DFT results

1. tungsten disulphide (WS$_2$), 2D form, in-plane strain: +3%, biaxial: Stillinger-Weber (force field) strain-induced change in total energy 22.87 meV per atom, mean normal membrane stress (tension positive) 4.058 N/m
2. titanium vanadium silicide (Ti$_3$VSi$_4$) (space group Pmmm), (010) biaxial strain, ε$_∥$ = +3%, ε$_⊥$ = 0: PBE strain-induced change in total energy 27.48 meV per atom, direction-averaged in-plane stress σ$_{ip}$ (positive for tension) 9.520 GPa
3. hafnium tungsten nitride (HfWN$_2$) (space group P-6), -0.75% (0001) biaxial strain: PET-OMat-S (machine-learned potential) average volume per atom 11.6 Å³/atom
4. Ca-Mg-Bi compound CaMg$_2$Bi$_2$ (space group P-3m1), +3% axial strain in the [0001] direction: PBEsol (remark: without LO-TO splitting) highest Γ-point phonon frequency 228 1/cm
5. silver sulfide (Ag$_8$S) (space group Immm), Imm2 starting structure: PBEsol mean density of states in a window of roughly ±0.2 eV centred on E$_F$ 0.190 states/eV per atom, energy relative to the Immm phase 0.010 meV per atom
6. orthorhombic-II hafnium dioxide: PBEsol computed lowest direct bandgap 3.272 eV [measured: HfO2 (phase not stated): smallest direct gap = 5.9 eV]
7. Sc-Ni-Sn compound Sc$_2$Ni$_2$Sn (space group P4/mbm), -0.75% axial strain in the [001] direction: PBE avg. transverse strain ε$_T$ 0.260 %
8. potassium sodium manganese fluoride (KNaMnF$_4$) (space group Amm2): LDA total magnetic moment per atom 0.00 Bohr magnetons per atom
9. CdZnS2 (space group P-4m2), on the lattice of CdZnSe2: HSE06@PBE computed lowest direct bandgap 1.830 eV
10. CdZnSSe (space group P3m1): vdW-DF-cx computed bandgap energy 0.78 eV [measured: Cd0.5Zn0.5S0.5Se0.5 (wurtzite, P63mc): band gap = 2.43 eV (film, 300 K, optical transmission)]
11. yttrium indium nitride (Y$_2$InN$_3$) (space group P-3m1): LDA lowest zone-centre optic mode frequency (negative when imaginary) 97.06 1/cm
12. Sb2Te3, sheet, -3% biaxial strain in its plane: PBEsol lowest zone-centre optic mode frequency (negative when imaginary) 48.63 1/cm
13. Au-Ag-Zn compound AuAgZn$_2$ (space group Fm-3m), +2.4% (001) biaxial strain: PBEsol mean density of states in a window of roughly ±0.2 eV centred on E$_F$ 0.237 states/eV per atom, mean Fermi speed 14.17 10⁵ m/s, direction-averaged in-plane stress σ$_{ip}$ (positive for tension) 0.976 GPa
14. BaGeSi3O9 (space group P-6c2): MACE-MPA-0 (machine-learned potential) average volume per atom 13.4 Å³/atom
15. LuCuPI (space group P3m1): mBJ CBM effective mass 0.48 m₀
16. Mo9PtCoCu (space group P4mm): LDA (remark: doubtful: it includes the strain energy of another functional's geometry) E$_{form}$ 0.09 eV per atom
17. Mg3Zn2O5 (space group R-3m): PBEsol+U computed bandgap energy 3.02 eV
18. C$_2$N$_2$S$_2$Sr (space group C2/c), -3% (001) biaxial strain: r2SCAN (remark: doubtful) CBM effective mass 1.46 m₀
19. RbLi2FeO3 (space group Cmcm): r2SCAN total magnetic moment per atom 0.00 Bohr magnetons per atom
20. magnesium zinc sulfide (MgZn$_3$S$_4$) (space group Pm), -2.4% axial strain in the [010] direction: RPBE strain-induced change in total energy 2.901 meV per atom, longitudinal stress in uniaxial tension (+) or compression (−) -1.736 GPa
21. Mn-Cu-Co-Ni compound MnCuCoNi$_5$ (space group Pmmm): PBEsol average volume per atom 10.7 Å³/atom
22. Cd$_3$Se$_2$Te (space group Cmc2$_1$), +2% (010) biaxial strain: HSE06@PBE computed lowest direct bandgap 1.034 eV
23. Mo4S5Se3 (space group Pm), -0.8% biaxial strain in the (001) plane: PBE+D3(BJ) strain-induced change in total energy 2.066 meV per atom, direction-averaged in-plane stress σ$_{ip}$ (positive for tension) -2.107 GPa
24. hafnium niobium chromium nitride (Hf$_2$Nb$_2$CrN$_5$) (space group I4/mmm), +1.2% (001) biaxial strain: r2SCAN mean density of states in a window of roughly ±0.2 eV centred on E$_F$ 0.414 states/eV per atom, spin polarisation near the Fermi level 10.24 %, largest single-site spin moment (m$_{max}$) 3.020 Bohr magnetons